AM05+U run on cadmium oxide (CdO) [Fm3̄m, No. 225], Gd(Cd) defect, sublattice concentration 1/16 finished: density of states within about 0.4 eV of the Fermi level = 0.039 states/eV per atom, spin polarisation near the Fermi level = 0.27 %, net spin moment of the cell = 7.002 μB, largest spin moment on one atom = 6.857 μB
r²SCAN run on V₅Cr [P6₃/mmc, No. 194], neutral Vac(V) defect (12-fold site), 36-atom host supercell finished: mean outward shift of the defect site's first shell of neighbours = -0.054 Å, largest shift of a host atom = 0.321 Å
HSE run on BaAgP [P6₃/mmc, No. 194] finished: volume = 26.2 Å³/atom; vs experimental value: volume = 25.76 Å³/atom (diffraction)
r²SCAN run on Sc₅NiAg₄(110) [P4/mmm, No. 123], 9.3 Å thick finished: density of states within about 0.2 eV of the Fermi level = 0.921 states/eV per atom
PET-OMAD-S (machine-learned potential) run on AuInSn2 [R3m], (11-20) surface, 6.5 Å film finished: surface energy = 0.47 J/m2
GGA-PBEsol run on HfNb₂Mo₈(110) [C2/m, No. 12], 9.3 Å thick finished: surface energy = 3.32 J/m2
r²SCAN run on Mg₂Zn₃SSe₄ [R3m, No. 160], Bi(Mg) defect (site 2 of 2), sublattice concentration 1/8 finished: lattice constant a = 4.035 Å, lattice constant c = 50.76 Å, mean distance from the doped site to its 4 nearest neighbours = 2.873 Å, change in volume per atom = 1.865 %
r²SCAN+D3(BJ) run on MgCdI₄ [R3̄m, No. 166] finished: lattice constant a = 4.206 Å, lattice constant c = 41.52 Å
TM run on In5Al2P4Sb3 [Cm], neutral Sb-on-In antisite (site 1 of 5), 42-atom cell finished: theoretical gap between filled and empty levels = 0.000 eV
r²SCAN run on CaMn₂NAs [Cmcm, No. 63], neutral Mn(Ca) defect, 30-atom host supercell finished: theoretical widest gap near the Fermi level = 0.586 eV, theoretical gap between filled and empty levels = 0.586 eV
HSE run on Mg₇PbGe₄ [Imm2, No. 44], intermediate pair (remark: doubtful: it includes the strain energy of another functional's geometry) finished: interaction energy of the pair (negative for attraction) = -0.588 eV
HSE run on tantalum pentoxide (Ta₂O₅) [Pmmn, No. 59], C(O) defect (site 3 of 3), doped with 5% carbon finished: net spin moment of the cell = 0.001 μB
PET-OMat-S (machine-learned potential) run on PtPd2Au [C2/m], (11-20) surface, 4.2 Å film finished: surface energy = 1.52 J/m2
r²SCAN+rVV10 run on LaCo2AsN [Cmcm] finished: theoretical band gap = 0.00 eV; vs experimental value: band gap = 0 eV (metallic, no gap)
HISS run on MnSbSe₂Br(001) [Pnma, No. 62], 12.7 Å thick (remark: not the ground state) finished: theoretical band gap = 1.65 eV
HSE run on Ga4Te2SeS, neutral Ga vacancy (site 6 of 8) in a sheet, 32-atom cell finished: theoretical gap between filled and empty levels = 0.000 eV
DFT-LDA run on V₃Ga₂C [P4₁32, No. 213], Al(Ga) defect, sublattice concentration 1/8 (remark: doubtful: it includes the strain energy of another functional's geometry) finished: substitution energy = -0.12 eV
PET-MAD-S 1.6+D3(BJ) (machine-learned potential) run on boron monoselenide (BSe) [Fmm2, No. 42], isolated sheet, 1L finished: formation energy = -0.16 eV/atom
PET-OMat-S+D3(BJ) (machine-learned potential) run on NbVI₆ [P3̄1m, No. 162], neutral Nb(I) defect, 24-atom supercell, referenced to the pure elements finished: formation energy = 3.89 eV
GGA-PBEsol run on MnZnSnSe₄ [Imma, No. 74], neutral V(Zn) defect, 28-atom supercell, referenced to the pure elements finished: formation energy = 0.57 eV
HSE run on Pt₅PdCu₆ [P2/m, No. 10] finished: density of states within about 0.4 eV of the Fermi level = 0.474 states/eV per atom
r²SCAN run on Fe₃RuCoNi₂ [Amm2, No. 38] finished: density of states within about 0.4 eV of the Fermi level = 0.789 states/eV per atom, spin polarisation near the Fermi level = -45.05 %, largest spin moment on one atom = 3.106 μB
DD-PBE0 run on PdSnS₄ [C2/m, No. 12], neutral S(Sn) defect, 36-atom host supercell finished: theoretical widest gap near the Fermi level = 0.925 eV, theoretical gap between filled and empty levels = 0.925 eV
OFR2 run on MgAu₇Al₂ [Fmmm, No. 69] finished: density of states within about 0.4 eV of the Fermi level = 0.292 states/eV per atom
r²SCAN run on SrMgZnGe₂ [I4̄m2, No. 119] finished: lattice constant a = 4.417 Å, lattice constant c = 11.11 Å
HISS run on Cu₂MnSiS₄(100) [I4̄2m, No. 121], 13.2 Å thick finished: ionization energy = 7.32 eV
r²SCAN run on BaGaAl(100) [P4/nmm, No. 129], 4.4 Å thick finished: electron affinity = 2.50 eV
r²SCAN run on Nb₃Te₄ [P6₃/m, No. 176], Cu(Nb) defect, sublattice concentration 1/12 finished: substitution energy = 1.32 eV
r²SCAN+SOC run on La₆NiSn₂ [P31m, No. 157], neutral V(Sn) defect, 27-atom host supercell (remark: doubtful: the cells may differ in a second way, such as a distortion that only some of them made, so their differences needn't come from the stated change) finished: density of states within about 0.4 eV of the Fermi level = 1.063 states/eV per atom
HSE run on La4GeP2 [Cmcm], (010) surface, 13.7 Å film (remark: doubtful: it includes the strain energy of another functional's geometry) finished: surface energy = 1.13 J/m2
HSE run on MgSc₂Ni [P4/mmm, No. 123], Pb(Mg) defect, sublattice concentration 1/8 finished: density of states within about 0.4 eV of the Fermi level = 0.516 states/eV per atom
HSE run on PtV₂S₆, W(V) defect in a sheet, sublattice concentration 1/6 finished: density of states within about 0.4 eV of the Fermi level = 0.149 states/eV per atom